| formula | space group | case | theory | remark | mean atomic volume [Å³/atom] | lab value |
|---|---|---|---|---|---|---|
| lead selenate | C2/c | - | revPBE | - | 18 | PbSeO4 (Pnma): volume = 14.37 Å³/atom (diffraction) |
| Cu4V3MnO8 | R-3m | - | PBE+U | - | 10 | - |
| Cu3PSb | P-6m2 | - | PBEsol | - | 18 | - |
| tetracobalt nitride | Pm-3m | +2.4% uniaxial strain along [111] | SevenNet-l3i5 (machine-learned potential) | - | 10 | - |
| CaTl2Si2 | P4mm | - | SevenNet-0 (machine-learned potential) | - | 31 | - |
| ScNb3Al12 | P4mm | - | r2SCAN | - | 16 | - |
| Au8S | F-43m | at 6 GPa | PBEsol | - | 18 | - |
| lutetium tantalate | P-4m2 | at 15 GPa | PBEsol | - | 10 | LuTaO4 (P2/c) at ambient pressure: volume = 11.92 Å³/atom (diffraction) |
| CuAuO2 | R-3m | at 6 GPa | SevenNet-0 (machine-learned potential) | - | 12 | - |
| Fe2Sb | P4/nmm | - | SevenNet-0 (machine-learned potential) | doubtful: it relaxed to a cell whose proportions differ from the given one's by over 8% | 15 | - |
| cubic perovskite KNiF3 | Pm-3m | +1.5% biaxial strain in the (001) plane | LDA+U | not the ground state | 12 | - |
| HfZrSi2O8 | Pmm2 | - | PBEsol | - | 10 | - |
| PtAl4 | Ccce | - | PET-OMat-S (machine-learned potential) | - | 18 | - |
| PbGe | F-43m | - | LDA | - | 31 | - |
| ordered Sn1.5Ge1.5N4 | R3 | - | PBE | - | 14 | - |
| Al6P5As | P-4m2 | at 3 GPa | PBE+D3(BJ) | - | 20 | - |
| ordered CaCd0.5Zn0.5Se2 | P4/mmm | - | SevenNet-l3i5 (machine-learned potential) | - | 24 | - |
| cubic PbTiO3 | Pm-3m | at 4 GPa | PBEsol | - | 12 | PbTiO3 (P4mm) at ambient pressure: volume = 12.66 Å³/atom (90 K, diffraction) |
| gamma-TiAl | P4/mmm | +2% uniaxial strain along [100] | MACE-MPA-0 (machine-learned potential) | - | 16 | - |
| IrPt | R-3m | - | vdW-DF-C09 | - | 15 | - |
| CsVBr3 | P63/mmc | +3% biaxial strain in the (10-10) plane | SevenNet-l3i5 (machine-learned potential) | not the ground state | 36 | unstrained CsVBr3 (P63/mmc): volume = 31.36 Å³/atom (diffraction) |
| ordered In0.5Ga1.5O3 | Cm | - | GFN1-xTB (tight binding) | - | 12 | - |
| HfZr2S6 | P-3m1 | at 2 GPa | PET-OMat-S (machine-learned potential) | - | 19 | - |
| Mg2Co3Fe3C2 | P-4m2 | - | MACE-MPA-0 (machine-learned potential) | - | 11 | - |